ordered Al₀.₁₂₅In₀.₁₂₅Ga₀.₇₅As (I4̄2m, tetragonal), -1% uniaxial deformation along [100] / LDA / directional harmonic mean hole mass ⟨1/m_h*⟩⁻¹: 0.083 m_e / strain energy E_s: 0.570 meV per atom / stress along the uniaxial loading direction (positive for tension): -0.749 GPa
Sr3TiRuO7 (I4mm), -3% biaxial strain in the (110) plane / SevenNet-l3i5 (machine-learned potential) / strain energy E_s: 19.89 meV per atom / mean in-plane stress σ_∥ (positive = tensile): -8.272 GPa
CoRuV₂Si₂ (R3̄m, rhombohedral) / SevenNet-0 (machine-learned potential) / V/N: 14.6 Å³ per atom
bcc Fe (Im-3m) / GGA-PBE / V/N: 11.3 Å³ per atom [experimental value: volume = 11.84 Å³/atom (diffraction)]
Al₈CoLu₂ (P4/mmm, tetragonal), under an applied pressure of 6 GPa / GGA-PBEsol / DOS within ~0.4 eV of E_F: 0.302 states/eV per atom
Sn₃As₄ (P4̄3m, cubic) / PET-OMat-S (machine-learned potential) / V/N: 29.1 Å³ per atom
Sn₂Sc₂Ca (P4mm, tetragonal) / GGA-PBEsol / V/N: 34.0 Å³ per atom
Pb₃C₂Ge (P6₃mc, hexagonal) / LDA (remark: doubtful: the average over energy may be far from the value at the Fermi level itself, and can even change the other way) / DOS within ~0.4 eV of E_F: 0.304 states/eV per atom
Se₃Cl₂ (P2₁/c, monoclinic) / SevenNet-l3i5+D3(BJ) (machine-learned potential) / V/N: 24.8 Å³ per atom
Hg₃S₂Se (C2, monoclinic), +2% biaxial strain in (001), no Poisson relaxation / PBE+D3(BJ) (remark: doubtful) / strain energy E_s: 2.411 meV per atom
TaSi₃Ge₄ (P4̄3m, cubic) / r2SCAN+rVV10 / calculated band gap E_g: 0.00 eV
VScPb₂O₆ (P4/mmm, tetragonal) / PET-OMat-S (machine-learned potential) / G_Hill: 51.88 GPa / isotropic Young's modulus in the Voigt–Reuss–Hill (VRH) scheme: 138.8 GPa / c11: 251.2 GPa / c12: 85.51 GPa / c13: 87.39 GPa / c33: 260.8 GPa
TaTiC₂ (R3̄m, rhombohedral), constrained to the HfTaC₂ lattice / WC / DOS within ~0.2 eV of E_F: 0.331 states/eV per atom / mean Fermi velocity ⟨v_F⟩: 6.213 10⁵ m/s
ordered InSe₀.₅S₀.₅ (R3m, rhombohedral), (0001)-plane biaxial strain: +0.75% / HSE06@PBE (remark: doubtful: the step to a band edge, which was taken from another method's bands, may not hold here) / calculated smallest direct gap: 0.734 eV
Si5C3 (Pm) / PBEsol+D3 / DOS within ~0.2 eV of E_F: 0.249 states/eV per atom
ordered In₀.₅Ga₀.₅Sb (P3m1, trigonal) / PET-OMAD-S (machine-learned potential) / G_Hill: 21.20 GPa / isotropic Young's modulus in the Voigt–Reuss–Hill (VRH) scheme: 54.78 GPa / c11: 71.68 GPa / c12: 32.04 GPa / c13: 24.39 GPa / c33: 90.06 GPa
ReMoSe4 (P-6m2) / rev-vdW-DF2 / magnetic moment per atom: 0.06 μ_B/atom
NiCo₂RuSi₈ (Cm, monoclinic), -1% uniaxial deformation along [001] / GGA-PBEsol / lattice parameter a: 12.79 Å / cell length b: 3.810 Å / unit cell dimension c: 6.595 Å / theoretical density: 5.268 g/cm3 / average nearest-neighbor distance: 2.311 Å / shortest Ru nearest-neighbour distance: 2.394 Å
Mn₃Li₂SbO₈ (P31c, trigonal) / PBE+U / largest atomic spin magnetic moment: 3.890 Bohr magnetons
La4HfZr2O12 (R-3) / GGA-PBE / average electron effective mass: 1.38 m_e
Al₇N₂P₃As₂ (Cm, monoclinic), under an applied pressure of 6 GPa / GGA-PBEsol / calculated band gap E_g: 0.67 eV
InSc₂YN₄ (I4̄m2, tetragonal), +0.8% uniaxial deformation along [110] / GGA-PBEsol / average electron effective mass: 0.28 m_e
AlYScN₃ (Imm2, orthorhombic) / SevenNet-l3i5 (machine-learned potential) / V/N: 11.8 Å³ per atom
Fe₂Cr (Fmmm, orthorhombic), (001)-plane biaxial strain: +0.5% / MEAM (force field) / V/N: 11.9 Å³ per atom
MnTiO3 (R3c), +1.5% biaxial strain in the (0001) plane / r²SCAN (remark: doubtful) / average electron effective mass: 2.45 m_e
W₃NbS₈ (Pmm2, orthorhombic) / GGA-PBEsol (remark: doubtful) / DOS within ~0.4 eV of E_F: 0.230 states/eV per atom
SnZrPb₂O₆ (Pmm2, orthorhombic) / LDA / V/N: 13.7 Å³ per atom
SnSeTe (P3m1, trigonal), under an applied pressure of 2 GPa / r²SCAN / Fermi-level density of states: 0.441 states/eV per atom / mean Fermi velocity ⟨v_F⟩: 6.650 10⁵ m/s
GaAl2PAs2 (Cm), -2.25% biaxial strain in the (001) plane / GGA-PBEsol / lattice parameter a: 12.84 Å / cell length b: 3.874 Å / unit cell dimension c: 5.685 Å / theoretical density: 3.943 g/cm3 / average nearest-neighbor distance: 2.374 Å / shortest P nearest-neighbour distance: 2.341 Å
CoFe₃Tl₄O₈ (P2, monoclinic) / PBE+U / V/N: 13.8 Å³ per atom
α-SnBaP₂O₈, +2.4% uniaxial deformation along [001] / LDA / calculated smallest direct gap: 3.879 eV [experimental value: unstrained SnBaP2O8 (C2/m): optical gap = 3.65 eV (UV absorption edge, UV-Vis absorption)]
ordered W₀.₂₅Mo₀.₇₅S₂ (Pm, monoclinic) / rev-vdW-DF2 / ΔH_f: -0.87 eV per atom